First-principles data

When the (111) surface of LuIn3 (Pm-3m) (5.2 Å film) is calculated with GGA-PBE (remark: doubtful), the density of states within about 0.2 eV of the Fermi level is 0.767 states/eV per atom.
When the (11-20) surface of La2CCl (R-3m) (3.8 Å film) is calculated with GGA-PBE, the density of states within about 0.2 eV of the Fermi level is 1.015 states/eV per atom.
When the (11-20) surface plane of InBP2 (P3m1, no. 156) (d_slab = 5.5 Å) is calculated with PBE+D3(BJ), the density of states within about 0.2 eV of the Fermi level is 0.307 states/eV per atom.
When the (010) surface plane of IrPd2 (Cmmm, no. 65) (d_slab = 11.6 Å) is calculated with GGA-PBE, the density of states within about 0.2 eV of the Fermi level is 1.692 states/eV per atom.
We ran GGA-PBE on the (11-20) surface plane of Co2Pd (P-3m1, no. 164) (d_slab = 3.8 Å) and found that its density of states within about 0.2 eV of the Fermi level is 1.040 states/eV per atom, its spin polarisation near the Fermi level is -67.76 % and its largest spin moment on one atom is 1.948 μB.
We ran r²SCAN on NbWMo (P3m1, no. 156) and found that its density of states within about 0.2 eV of the Fermi level is 0.457 states/eV per atom and its mean Fermi velocity is 8.014 10⁵ m/s.
We ran GGA-PBE on the (110) surface plane of elemental ruthenium (Fm-3m, no. 225) (d_slab = 5.3 Å) and found that its density of states within about 0.2 eV of the Fermi level is 1.367 states/eV per atom.
When BaFe2P2 (I4/mmm, no. 139) is calculated with GGA-PBEsol, the density of states within about 0.2 eV of the Fermi level is 0.494 states/eV per atom.
When L12 Ni3Fe (Pm-3m, no. 221) is calculated with BLYP, the density of states within about 0.2 eV of the Fermi level is 0.742 states/eV per atom, the mean Fermi velocity is 3.294 10⁵ m/s, the spin polarisation near the Fermi level is -60.90 % and the largest spin moment on one atom is 2.827 μB. In the lab, Ni3Fe (Pm-3m) shows an ordered moment of 2.97 μB (for Fe, neutron diffraction).
When the (010) surface plane of TiAlAs (Fdd2, no. 43) (d_slab = 4.4 Å) is calculated with GGA-PBE, the density of states within about 0.2 eV of the Fermi level is 0.759 states/eV per atom.
We ran GGA-PBEsol on the (111) surface plane of elemental iron (Fm-3m, no. 225) (d_slab = 7.9 Å) (remark: doubtful) and found that its density of states within about 0.2 eV of the Fermi level is 2.334 states/eV per atom.
We ran r²SCAN on PtSeTe (P3m1, no. 156) and found that its density of states within about 0.2 eV of the Fermi level is 0.294 states/eV per atom and its mean Fermi velocity is 5.210 10⁵ m/s.